Simulation summary

zinc-blende BeSe (space group F-43m) (on the r2SCAN structure) was studied in PBE0, where its calculated smallest direct band-gap energy Eg,dir equals 6.06 eV. As measured, it has a smallest direct gap of 5.5 eV (zincblende, direct gap at zone centre).
Within MS2, rock-salt strontium sulphide (space group Fm3̄m) (remark: without LO-TO splitting) is found to have a maximum zone-center phonon frequency (no LO-TO splitting) of 190 cm-1. In the lab, it shows a zone-centre TO phonon of 194 cm⁻¹ (NaCl type).
zincochromite (zinc chromite) was studied in HSE06, where its B0 equals 200 GPa. When it is measured, the bulk modulus is 183.1 GPa (spinel).
BiVO₈Se₂ (space group P2₁/c) was studied in r2SCAN+D3, where its calculated band gap equals 2.46 eV.
orthorhombic silicon phosphide (on the r2SCAN+rVV10 structure) was studied in mTASK, where its calculated smallest direct band-gap energy Eg,dir equals 2.23 eV. Experiment gives it a band gap of 1.71 eV.
Within rVV10, face-centered cubic metallic lead is found to have a B0 of 41 GPa. As measured, Pb (Fm-3m) has a bulk modulus of 43.4 GPa (fcc, adiabatic).
Within B3LYP, Re₂Cd₂O₇ (space group Fd3̄m) is found to have a formation enthalpy of -1.49 eV per atom.
Within PET-OMAD, harmonic, on a structure that the potential relaxed and DFT didn't, AlN (aluminum nitride) (space group F4̄3m) is found to have a TO(Γ) frequency of 647 cm-1. In experiments on AlN (F-43m), the zone-centre TO phonon is 655 cm⁻¹ (zincblende).
Within LC-ωPBE, UO2 (space group Fm-3m) (on the r2SCAN+U structure) is found to have a calculated band gap of 8.58 eV. When UO2 (Fm-3m) is measured, the band gap is 1.87 eV (approximate value).
filled skutterudite Fe₄CeP₁₂ (space group Im3̄) was studied in RPBE, where its B0 equals 151 GPa. As measured, it has a bulk modulus of 162 GPa (filled skutterudite, high-pressure X-ray diffraction).
Within r2SCAN+rVV10 with independent particles and HSE06's gap, where absorption reaches 1 per μm, In₂Na₂GeSe₆ (space group Cc) (on the r2SCAN+rVV10 structure) is found to have a calculated optical band gap of 2.71 eV. In the lab, it shows a band gap of 2.47 eV (powder, UV-vis-NIR diffuse reflectance).
Within revTPSS, monazite-type strontium selenate is found to have a formation enthalpy of -1.69 eV per atom. Experimentally, SrSeO4 (P21/c) has a formation enthalpy of -1143 kJ/mol, or -1.974 eV/atom (298 K).